Calculated properties

WC-type niobium nitride (P-6m2, no. 187) | DFT (PBE) | atomic volume 11.0 Å³ per atom; vs experimental value: volume 10.44 Å³/atom (diffraction)
HfPdSe4 (P2/m), +1% biaxial strain in the (100) plane | rev-vdW-DF2 | atomic volume 22.9 Å³ per atom
trigonal tellurium | PBE+D3+SOC | atomic volume 33.8 Å³ per atom; vs experimental value: volume 33.94 Å³/atom (diffraction)
ZrSnS4 (P-4m2, no. 115) | PET-OMat-S (machine-learned potential) | atomic volume 22.1 Å³ per atom
L10 AuAg (P4/mmm), +0.5% biaxial strain in the (100) plane | EAM (force field) | atomic volume 16.8 Å³ per atom
Pb2ZrTiO6 (PZT 50/50) (Pmm2, no. 25) | DFT (PBE) | atomic volume 14.4 Å³ per atom
YAlN2 (P-3m1, no. 164) | DFT (PBEsol) | atomic volume 11.3 Å³ per atom
BiI (bismuth monoiodide) (P63/mmc, no. 194) | PBE+D3(BJ) | atomic volume 45.7 Å³ per atom; vs experimental value: BiI (C2/m): volume 39.78 Å³/atom (diffraction)
Mo (Im-3m) | r2SCAN meta-GGA | atomic volume 15.7 Å³ per atom; vs experimental value: volume 15.59 Å³/atom (diffraction)
MnFe2Pt4Ni5 (Pmmm, no. 47) | DFT (PBEsol) | atomic volume 12.4 Å³ per atom
omega-tantalum | EAM (force field) | atomic volume 17.4 Å³ per atom; vs experimental value: Ta (P-421m): volume 18.44 Å³/atom (295 K, diffraction)
Mg3Sb2 (P-3m1) | DFT-LDA | atomic volume 24.9 Å³ per atom; vs experimental value: volume 26.18 Å³/atom (diffraction)
HfWO5 (I4mm, no. 107) | DFT (PBE) | atomic volume 19.7 Å³ per atom
MgZnTe2 (P3m1, no. 156), +1.5% biaxial strain in the (11-20) plane | RPBE | atomic volume 33.7 Å³ per atom
Cs4F2ICl (P4/mbm, no. 127) | SevenNet-l3i5 (machine-learned potential) | atomic volume 38.9 Å³ per atom
cubic lanthanum oxide, +1.6% biaxial strain in the (111) plane | PET-MAD-S 1.6 (machine-learned potential) | atomic volume 18.5 Å³ per atom; vs experimental value: unstrained La2O3 (Ia-3): volume 18.62 Å³/atom (diffraction)
ZrTaAlC (P-3m1) | MACE-MPA-0 (machine-learned potential) | atomic volume 15.7 Å³ per atom
TiGeSi2N4O2 (P1), +2% uniaxial strain along [010] | PET-OMAD-S (machine-learned potential) | atomic volume 13.6 Å³ per atom
Zr3MoN4 (Cmmm, no. 65) | MACE-MPA-0 (machine-learned potential) | atomic volume 11.8 Å³ per atom
ZnSiN2 (P3m1), -0.75% biaxial strain in the (0001) plane | LAK | atomic volume 10.6 Å³ per atom
NdRh3C (Pm-3m, no. 221), +0.75% biaxial strain in the (001) plane | DFT (PBEsol) | atomic volume 14.6 Å³ per atom
Li8WO6 (R-3, no. 148), +3% biaxial strain in the (0001) plane | MACE-MPA-0 (machine-learned potential) | atomic volume 9.5 Å³ per atom
SnSi6C7 (R3m, no. 160), -1% biaxial strain in the (0001) plane | DFT (PBEsol) | atomic volume 10.9 Å³ per atom
FeCoNi2 (Pmm2, no. 25) | MACE-MPA-0 (machine-learned potential) | atomic volume 11.2 Å³ per atom